At the r2SCAN+U level, CrNbO4 [I41md] shows a shear elastic modulus of 107 GPa and a Young's modulus of elasticity of 277 GPa. Experiment gives CrNbO4 (alloy, P42/mnm) a shear modulus of 100 GPa and a Young's modulus of 253 GPa. According to r2SCAN+rVV10, Al8SbAs7 [F-43m] has a shear elastic modulus of 43 GPa and a Young's modulus of elasticity of 107 GPa. According to r2SCAN meta-GGA, Bi2La3Te [#71] has a shear elastic modulus of 30 GPa and a Young's modulus of elasticity of 75 GPa. According to r2SCAN meta-GGA, ZrHf3C4 [#221] has a shear elastic modulus of 189 GPa and a Young's modulus of elasticity of 449 GPa. At the DFT (PBEsol) level, MnP-type MoAs [#62] shows a shear elastic modulus of 92 GPa and a Young's modulus of elasticity of 237 GPa. According to r2SCAN meta-GGA, ZrCuSiAs-type ZnLaAsO [#129] has a shear elastic modulus of 42 GPa and a Young's modulus of elasticity of 106 GPa. According to r2SCAN meta-GGA, Ir2ZrHf [#63] has a shear elastic modulus of 75 GPa and a Young's modulus of elasticity of 201 GPa. According to r2SCAN meta-GGA, In2CuSc [#139] has a shear elastic modulus of 44 GPa and a Young's modulus of elasticity of 111 GPa. At the r2SCAN meta-GGA level, Y2AsO [#59] shows a shear elastic modulus of 51 GPa and a Young's modulus of elasticity of 129 GPa. At the r2SCAN meta-GGA level, Ba6CeO8 [Fm-3m] shows a shear elastic modulus of 37 GPa and a Young's modulus of elasticity of 96 GPa. According to r2SCAN meta-GGA, tetragonal MoSrO4 has a shear elastic modulus of 36 GPa and a Young's modulus of elasticity of 92 GPa. Measurements on it find a shear modulus of 33 GPa and a Young's modulus of 87 GPa. At the r2SCAN meta-GGA level, AgK2Sb [#63] shows a shear elastic modulus of 10 GPa and a Young's modulus of elasticity of 25 GPa. According to r2SCAN meta-GGA, Au3Ta [#139] has a shear elastic modulus of 53 GPa and a Young's modulus of elasticity of 146 GPa. According to r2SCAN meta-GGA, Zr4GeSb7 [#6] has a shear elastic modulus of 61 GPa and a Young's modulus of elasticity of 149 GPa. According to r2SCAN meta-GGA, WInO4 [#2] has a shear elastic modulus of 77 GPa and a Young's modulus of elasticity of 204 GPa. At the r2SCAN meta-GGA level, InPtGe [#129] shows a shear elastic modulus of 29 GPa and a Young's modulus of elasticity of 80 GPa.